Calculated properties

When rhombohedral Zn7Ni2La3 (space group R-3m) is calculated with DFT-r2SCAN, the cell volume per atom is 18.6 Å³ per atom.
We ran DFT-r2SCAN on InTaF6 (space group P1) and found that its cell volume per atom is 16.3 Å³ per atom.
In experiments on SnBa (Cmcm), the volume is 38.53 Å³/atom (diffraction). When orthorhombic SnBa (space group Cmcm) is calculated with DFT-r2SCAN, the cell volume per atom is 40.0 Å³ per atom.
We ran DFT-r2SCAN on monoclinic W2La2C3 (space group P21/c) and found that its cell volume per atom is 16.4 Å³ per atom.
In experiments on C16H12CoN8 (P-1), the volume is 11.13 Å³/atom (293 K, diffraction). When triclinic C16H12CoN8 (space group P-1) is calculated with r2SCAN+rVV10, the cell volume per atom is 10.5 Å³ per atom.
We ran r2SCAN+U on NaCrVCl6 (space group P-31c) and found that its cell volume per atom is 23.0 Å³ per atom.
We ran DFT-r2SCAN on AcOs2Si2 (space group I4/mmm) and found that its cell volume per atom is 19.0 Å³ per atom.
When CaRuF6 (space group P312) is calculated with DFT-r2SCAN, the cell volume per atom is 14.5 Å³ per atom.
When C10H8I3N2Sb (P-1) is measured, the volume is 15.10 Å³/atom (100 K, diffraction). We ran r2SCAN+rVV10 on triclinic C10H8I3N2Sb (space group P-1) and found that its cell volume per atom is 15.0 Å³ per atom.
When monoclinic Zn3Ir2Ti4 (space group C2/m) is calculated with DFT-r2SCAN, the cell volume per atom is 15.5 Å³ per atom.
When orthorhombic TiCaK2O4 (space group Pmn21) is calculated with DFT-r2SCAN, the cell volume per atom is 18.5 Å³ per atom.
When orthorhombic AuSb2As (space group Pmm2) is calculated with DFT-r2SCAN, the cell volume per atom is 24.0 Å³ per atom.
When triclinic ZnNi3Si2 (space group P1) is calculated with DFT-r2SCAN, the cell volume per atom is 11.3 Å³ per atom.
When tetragonal SnPdMg2 (space group P4/mmm) is calculated with DFT-r2SCAN, the cell volume per atom is 19.4 Å³ per atom.
We ran DFT-r2SCAN on W2Be17 (space group R-3m) and found that its cell volume per atom is 8.5 Å³ per atom.
We ran DFT-r2SCAN on K2PtC2 (space group P-3m1) and found that its cell volume per atom is 23.7 Å³ per atom.
We ran DFT-r2SCAN on hexagonal SnFe3Sc2 (space group P63/mmc) and found that its cell volume per atom is 16.5 Å³ per atom.
We ran DFT-r2SCAN on monoclinic UCeRb2N4 (space group P2/m) and found that its cell volume per atom is 18.5 Å³ per atom.
We ran r2SCAN+U on monoclinic FeCu2F6 (space group P21/c) and found that its cell volume per atom is 12.2 Å³ per atom.
We ran DFT-r2SCAN on tetragonal CuNi3Sr2P4 (space group P-4m2) and found that its cell volume per atom is 15.7 Å³ per atom.
We ran DFT-r2SCAN on monoclinic SnIn6Mg2 (space group C2/m) and found that its cell volume per atom is 25.6 Å³ per atom.
When orthorhombic InAg2Ba3 (space group Cmmm) is calculated with DFT-r2SCAN, the cell volume per atom is 35.7 Å³ per atom.
We ran r2SCAN+U+rVV10 on rhombohedral PdNiF2 (space group R-3m) and found that its cell volume per atom is 14.0 Å³ per atom.
We ran r2SCAN+rVV10 on Rb2TaCl6 (space group I4/mmm) and found that its cell volume per atom is 27.4 Å³ per atom.